First-principles data

Task: estimate the TASK result for the (110) Al2Se3 surface in No. 44 (film thickness 18.1 Å).
Answer: ionisation energy 6.7 eV

Q: What does r²SCAN+D3(BJ) give for Pd2Au2Al in No. 139?
A: The density of electronic states g(E) within roughly 0.4 eV on either side of the Fermi level is 0.289 states/eV per atom.

Task: estimate the vdW-DF3-opt1 result for BeZnTe2 in No. 31.
Answer: calculated energy gap 1.8 eV

Q: What does BEEF-vdW give for the neutral V_Sc defect in Sc3Pd2Zn3 in No. 189 (24-site supercell, all Δμ = 0 relative to the elemental phases) (remark: doubtful: it includes the strain energy of another functional's geometry)?
A: The defect formation energy is 1.9 eV.

Task: estimate the r²SCAN+D3(BJ) result for BiBr3 in No. 148.
Answer: second-order elastic constant C44 4.84 GPa and ν_VRH 0.278

Task: estimate the WC result for Co3Si in Pmmn.
Answer: density of electronic states g(E) within roughly 0.2 eV on either side of the Fermi level 1.108 states/eV per atom, spin polarization ratio near the Fermi energy -45.03 % and largest local magnetic moment (spin contribution) 1.077 μ_B

Task: estimate the DFT-r2SCAN result for Sc4PdIn3 in No. 123.
Answer: ΔHf -0.6 eV per atom

Task: estimate the DFT-r2SCAN result for Pb substituting for Sb in Zr6RhSb2 in P31m (1 in 6).
Answer: energy of substitution 1.4 eV

Task: estimate the r²SCAN+rVV10 result for Cl substituting for O (site 2 of 2) in ReO2F3 in P21/c (1 in 16) (remark: doubtful: the result may have an error that comes from the set-up or the analysis).
Answer: largest local magnetic moment (spin contribution) 0.414 μ_B

Q: What does PET-OMat-S (machine-learned potential) give for AgCuIn2S4 in No. 121?
A: The average volume per atom is 23 Å³ per atom.

Q: What does DFT-HSE06 give for the Pt_Ti defect in NiAs-type TiS (substituted fraction x = 1/18) (remark: doubtful)?
A: The energy of substitution is 3.5 eV.

Task: estimate the r²SCAN+D3(BJ) result for the Si_Te defect in h-GaTe (6.25% Si doping).
Answer: calculated maximum gap around the Fermi energy 0.636 eV and calculated energy gap between occupied and unoccupied states 0.636 eV
Experiment gives GaTe (P63/mmc) a smallest direct gap of 1.45 eV (film, optical transmission).

Task: estimate the DFT-PBEsol result for the (110) Pd4Cu5 surface in No. 139 (film thickness 5.7 Å) (remark: doubtful).
Answer: density of electronic states g(E) within roughly 0.2 eV on either side of the Fermi level 0.627 states/eV per atom

Q: What does OFR2 give for Hf9In2Al in No. 123?
A: The density of electronic states g(E) within roughly 0.4 eV on either side of the Fermi level is 0.846 states/eV per atom.

Task: estimate the PET-OMat-S (machine-learned potential) result for the (11-20) InGa3P3Sb surface in No. 156 (film thickness 4.0 Å).
Answer: surface energy γ 0.4 J/m2

Q: What does optPBE-vdW give for TiNbS4 in No. 10?
A: The average volume per atom is 20 Å³ per atom.

Task: estimate the rVV10 result for the P_S defect in TiPtSTe3 in No. 156 (substituted fraction x = 1/4).
Answer: energy of substitution 1.2 eV

Task: estimate the DFT (LDA) result for TlInF3 in C2/m (remark: doubtful: it includes the strain energy of another functional's geometry).
Answer: ΔHf -2.2 eV per atom

Q: What does DFT-PBEsol give for the (010) RaAg2SnSe4 surface in No. 23 (film thickness 11.3 Å)?
A: The surface energy γ is 0.2 J/m2.

Task: estimate the SevenNet-l3i5 (machine-learned potential) result for Ba3CaZn4Sn4 in C2/m.
Answer: K0 34 GPa

Q: What does r²SCAN+rVV10 give for ordered PbS0.25Se0.75 in No. 25?
A: The calculated maximum gap around the Fermi energy is 0.497 eV and the calculated energy gap between occupied and unoccupied states is 0.497 eV.

Task: estimate the DFT-HSE06 result for the Cd_Gd defect in zircon-type GdVO4 (substituted fraction x = 1/6).
Answer: calculated maximum gap around the Fermi energy 4.062 eV, calculated energy gap between occupied and unoccupied states 0.000 eV, net μ_spin per cell 34 μ_B and largest local magnetic moment (spin contribution) 6.846 μ_B

Q: What does r²SCAN+rVV10 give for the Ga_Co defect in CoPdGe4 in No. 166 (substituted fraction x = 1/4)?
A: The energy of substitution is 1.3 eV.

Task: estimate the DFT-r2SCAN result for the (110) CaCuAs surface in No. 109 (film thickness 4.3 Å).
Answer: E_vac − E_CBM 3.7 eV